Simulation summary

Ag₅Fe₄Ga₃Se₁₂ (I4̄), pH: 7; a Pourbaix diagram (r2SCAN, with tabulated energies of ions and oxides); energy above the Pourbaix hull at pH = 7 and E = −0.8 V 0.620 eV per atom; proportion of atoms other than O and H forming aqueous or gaseous species at −0.8 V and pH 7 50 %; volume of O-bearing solid corrosion products normalized to the volume of material consumed (pH 7, −0.8 V) 0.00